## lead titanium tin oxide Pb3Ti2SnO9 [No. 8], -1% uniaxial deformation along [001]
MACE-MPA-0 (machine-learned potential) results
average volume per atom: 14.7 Å3/atom

## CdIMnP [No. 8], +1% (001) biaxial strain
GGA-PBEsol results
average volume per atom: 24.0 Å3/atom

## SSeSn [No. 12]
PBE+D3(BJ) results
average volume per atom: 24.1 Å3/atom

## L10 FeNi, +1% uniaxial deformation along [100]
GGA-PBE results
average volume per atom: 11.4 Å3/atom
experimental value: unstrained FeNi (P4/mmm): volume 11.49 Å³/atom (diffraction)

## lead tin selenide Pb6SnSe7 [No. 148]
GGA-PBE results
average volume per atom: 29.7 Å3/atom

## zirconium tungsten silicide Zr4WSi5 [No. 166]
PET-MAD-S 1.6 (machine-learned potential) results
average volume per atom: 18.6 Å3/atom

## GeN2Zn [No. 166]
GGA-PBEsol results
average volume per atom: 9.5 Å3/atom
experimental value: GeN2Zn (Pna21): volume 11.40 Å³/atom (diffraction)

## Au-Cu-Sn compound AuCuSn2 [No. 164]
SevenNet-0 (machine-learned potential) results
average volume per atom: 21.3 Å3/atom

## Au-Pb-Sn compound AuPb2Sn2 [No. 37], +2% (001) biaxial strain
GGA-PBEsol results
average volume per atom: 27.0 Å3/atom

## yttrium scandium aluminum nitride YScAl4N6 [No. 8]
PET-OMAD-S (machine-learned potential) results
average volume per atom: 11.9 Å3/atom

## scandium gallium aluminum oxide Sc2GaAlO6 [No. 8]
MACE-MPA-0 (machine-learned potential) results
average volume per atom: 11.1 Å3/atom

## indium aluminum antimonide InAlSb2 [No. 115]
GGA-PBEsol results
average volume per atom: 31.7 Å3/atom

## Pb4SSeTe2 [No. 12]
GGA-PBE results
average volume per atom: 31.7 Å3/atom

## AsIn2N [No. 115], -3% (001) biaxial strain
r2SCAN meta-GGA results
average volume per atom: 20.9 Å3/atom

## magnesium zinc oxide MgZnO2 [No. 166], +4.5% uniaxial deformation along [0001]
optB88-vdW results
average volume per atom: 10.1 Å3/atom

## La-Sn compound La3Sn4 [No. 63], -2.25% uniaxial deformation along [010]
MACE-MPA-0 (machine-learned potential) results
average volume per atom: 30.7 Å3/atom

## sodium lithium niobium oxide NaLiNb2O6 [No. 146], pressure: 2 GPa
GGA-PBEsol results
average volume per atom: 11.1 Å3/atom

## CuSnO2 [P4/nmm]
GGA-PBE results
average volume per atom: 17.1 Å3/atom

## AlIn3N4 [Cm]
PET-OMAD-S+D3(BJ) (machine-learned potential) results
average volume per atom: 13.9 Å3/atom

## magnesium zinc oxide Mg2ZnO3 [No. 139], +0.8% (001) biaxial strain
rigid-ion Morse (force field) results
average volume per atom: 9.5 Å3/atom

## Rb6Co2O5 [P42/mnm]
PBE+U results
average volume per atom: 23.0 Å3/atom

## zirconium aluminum carbide Zr2Al3C4 [No. 194], +2% (11-20) biaxial strain
SevenNet-l3i5 (machine-learned potential) results
average volume per atom: 12.5 Å3/atom

## RuIrNiAl3 [P4mm]
GGA-PBE results
average volume per atom: 13.1 Å3/atom

## zirconium tungsten carbide ZrWC [No. 156]
PET-OMat-S (machine-learned potential) results
average volume per atom: 14.5 Å3/atom